Ba2CoMoO6 (Fm-3m): calculated and measured properties

Lattice constant a: calculated: DFT-r2SCAN 8.057 Å; DFT-PBEsol 7.987 Å; DFT-PBE 8.124 Å | expt.: 8.088 Å (295 K, powder X-ray diffraction); 8.086 Å
Volume: calculated: RPBE 13.8 Å³/atom; MACE-MPA-0 (machine-learned potential) 14.01 Å³/atom; LAK 13.52 Å³/atom; PET-OMat-S (machine-learned potential) 13.7 Å³/atom; SevenNet-0 (machine-learned potential) 13.85 Å³/atom; DFT-PBEsol 12.79 Å³/atom; r2SCAN+U 13.31 Å³/atom; DFT-r2SCAN 13.08 Å³/atom; DFT-PBE 13.35 Å³/atom; DFT (LDA) 12.47 Å³/atom; SevenNet-l3i5 (machine-learned potential) 13.81 Å³/atom; vdW-DF2 14.27 Å³/atom | expt.: 13.22 Å³/atom (diffraction)